First-principles data

At the r²SCAN+rVV10 level, GeTe3 (C2/m) shows a magnetic moment per atom of 0.0 μB per atom. At the r²SCAN+rVV10 level, MgSnO3 (R3c) shows a density ρ of 5.75 g/cm^3, an energy above the lowest-energy combination of other phases of 0 meV atom⁻¹ and a cohesive energy of 5.15 eV per atom. At the r²SCAN+rVV10 level, CsHf2N3 (P-3m1) shows a V/N of 15 Å³/atom. At the DFT-r2SCAN level, UCo$_{2}$GeSi (I4mm, No. 107) shows a site magnetic moment (max.) of 2.16 μ_B, a saturation magnetic polarisation J$_{s}$ of 0.05 T, an abs(P(E$_{F}$)) of 13 % and a FM stabilisation energy against the most favourable competing order of -55 meV per magnetic atom. According to DFT-r2SCAN, Ni$_{3}$As$_{2}$Se$_{2}$ (P$\bar{3}$m1, No. 164) has a magnetic moment per atom of 0.0 μB per atom. According to r²SCAN+rVV10, La$_{3}$TiSb$_{5}$ (P6$_{3}$/mcm, No. 193) has a V/N of 28 Å³/atom. In experiments on NaTaO3 (Pnma), the volume is 11.74 Å³/atom (diffraction). At the DFT-r2SCAN level, NaTaO3 (R3c) shows a V/N of 12 Å³/atom. According to DFT-r2SCAN, PdPtCu (C2/m) has a ΔH$_{f}$ of -0.1 eV per atom. At the DFT-r2SCAN level, Ca4P6N12Te (I-43m) shows a ΔH$_{f}$ of -1.1 eV per atom. According to DFT-HSE06, CsNa$_{3}$U$_{4}$Mo$_{2}$O$_{20}$ (P$\bar{1}$, No. 2) has a calculated band-gap energy of 3.7 eV. At the VASP (PBE-D3) level, AlPO$_{4}$ (ATO, 325 K, 4 bar) (CF$_{4}$, no co-adsorbates) shows an intracrystal diffusional barrier of 0.278 RT and a log10 K$_{H}$ (K$_{H}$ in mmol/g/bar) of 0.447. According to DFT-r2SCAN, the (10$\bar{1}$0) face of Er$_{3}$Pt$_{2}$ (R$\bar{3}$, No. 148) has a work function of 3.4 eV. At the DFT-r2SCAN level, Ni$_{6}$CdSb (P4/mmm, No. 123) shows a ΔH$_{f}$ of 0.0 eV per atom. According to vdW-DF-cx, CaPbCl$_{4}$ (C2/m, No. 12) has a magnetic moment per atom of 0.0 μB per atom. At the r²SCAN+rVV10 level, AlTe$_{2}$ (C2/m, No. 12) shows a magnetic moment per atom of 0.0 μB per atom. According to DFT-HSE06, Cs$_{3}$ScAs$_{2}$ (Ibam, No. 72) has a calculated direct gap E$_{g}$^dir of 1.27 eV.